tetragonal ZnAuIrZr (No. 119) / r2SCAN meta-GGA / density of states within about 0.2 eV of the Fermi level: 0.279 states/eV per atom / mean Fermi velocity: 2.955 10⁵ m/s / Drude plasma energy (in the basal plane): 1.800 eV / resistivity times mean free path, ρλ (mean over directions): 70.01 10⁻¹⁶ Ω m²
tetragonal Sc2SbTe (No. 123) / WC / formation energy: -1.12 eV/atom
cubic AlCu4Mg (No. 216), keeping the MgCu4In lattice / GGA-PBEsol / density of states within about 0.2 eV of the Fermi level: 0.475 states/eV per atom
rhombohedral NaSbSe2 (No. 166), -0.75% (11-20) biaxial strain / GGA-PBEsol (remark: without LO-TO splitting) / highest zone-center phonon frequency: 191 cm-1
rhombohedral PtMnF6 (No. 148) / PBEsol+DMFT / calculated band gap: 2.81 eV
orthorhombic Cu2AgNi2Pd (No. 65) / PBEsol+SOC / density of states within about 0.2 eV of the Fermi level: 1.065 states/eV per atom / largest spin moment on one atom: 0.349 μB / largest orbital moment on one atom, in size: 0.040 μB
monoclinic OsRb2O2F4 (No. 12), +2.25% [010]/[100] shear strain / r2SCAN-L / energy relative to the unstrained cell: 0.453 meV/atom / shear stress: 0.395 GPa
zircon-type VLuO4, P = 6 GPa / GGA-PBEsol / static dielectric constant: 11.0
monoclinic Sr4GeSI2 (No. 10) / r2SCAN meta-GGA (remark: doubtful) / hole mass (harmonic mean over directions): 0.416 m_e
K5RbOTe2 (I4mm) / MS0 / energy of mixing from Rb6OTe2 and K6OTe2 in the Fm-3m structure: 2.437 meV/atom
trigonal Zr3S5Te (No. 156), uniaxial [11-20] strain of +3% / r2SCAN+D3(BJ) / lowest optical phonon at the zone centre (negative if imaginary): 21.17 cm⁻¹
tetragonal Sn4C3Ge (No. 121) / GGA-PBEsol (remark: without LO-TO splitting) / highest zone-center phonon frequency: 574 cm-1
monoclinic Al2GaInP2Sb2 (No. 3), +1.2% (001) biaxial strain / M06 / calculated band gap: 1.32 eV
rhombohedral NiCoHfSi3 (No. 160), -1% (0001) biaxial strain / DFT-LDA / density of states within about 0.2 eV of the Fermi level: 0.345 states/eV per atom / energy relative to the unstrained cell: 2.573 meV/atom / mean in-plane stress, positive in tension: -2.708 GPa
trigonal Ge3C (No. 156) / HSE06 hybrid DFT (remark: doubtful: it includes the strain energy of another functional's geometry) / formation energy: 1.09 eV/atom
monoclinic NbZrN2 (No. 12) / HSE06 hybrid DFT / density of states within about 0.4 eV of the Fermi level: 0.361 states/eV per atom
Pb2HfO4 (P42/mbc), on the lattice of Sn2HfO4 / GGA-PBEsol (remark: without LO-TO splitting) / highest zone-center phonon frequency: 649 cm-1
RbK2AgO2 (I4/mmm) / r2SCAN meta-GGA (remark: without LO-TO splitting) / highest zone-center phonon frequency: 520 cm-1
CdAl4As4Se (R3m) / r2SCAN+D3(BJ) / mean electron effective mass: 0.34 m_e
monoclinic ZnPb2O2Br2 (No. 12) / rVV10 / formation energy: -1.36 eV/atom
monoclinic HgPdTl2F6 (No. 12) / r2SCAN meta-GGA (remark: without LO-TO splitting) / highest zone-center phonon frequency: 499 cm-1
Y2ZrCu3 (P-3m1) / PET-OMat-S (machine-learned potential) / elastic constant C44: 27.21 GPa / Poisson's ratio (Hill average): 0.336 / longitudinal speed of sound in a polycrystal: 4.299 km/s / transverse speed of sound in a polycrystal: 2.137 km/s / elastic Debye temperature: 264.6 K
IrRh3 (Pm-3m) / HSE06 hybrid DFT (remark: doubtful: it includes the strain energy of another functional's geometry) / formation energy: 0.00 eV/atom
InB4N4P (R3m) / AM05 / density of states within about 0.2 eV of the Fermi level: 0.124 states/eV per atom
orthorhombic Zn6STe5 (No. 21) / PET-OMAD-S (machine-learned potential) / volume: 26.4 Å³/atom
monoclinic PtSSe (No. 12) / r2SCAN+rVV10 / lowest optical phonon at the zone centre (negative if imaginary): 100.3 cm⁻¹
NbW2S4Te2 (Cm) / HSE06+D3(BJ) / density of states within about 0.2 eV of the Fermi level: 0.300 states/eV per atom
SrZnO2 (Pnma) / r2SCAN+D3(BJ) / calculated band gap: 2.82 eV; vs lab value: SrZnO2 (Pnma): band gap 3.95 eV (nanostructure, optical absorption edge)
monoclinic Ra4SO3 (No. 12) / r2SCAN meta-GGA / density: 7.441 g/cm³ / mean distance to the nearest neighbour: 2.813 Å / lattice constant a: 15.44 Å / lattice constant b: 3.926 Å / lattice constant c: 7.740 Å / β of the conventional cell: 110.6 °
full-Heusler AlFeCo2, uniaxial [111] strain of +1.5%, laterally clamped / GGA-PBEsol (remark: without LO-TO splitting) / highest zone-center phonon frequency: 357 cm-1
AgAu2In (P4/mmm) / PET-OMAD-S (machine-learned potential) (remark: doubtful: it relaxed to a cell whose proportions differ from the given one's by over 8%) / formation energy: -0.11 eV/atom
trigonal SiGe4C (No. 156), P = 1.5 GPa / GFN1-xTB (tight binding) / volume: 20.0 Å³/atom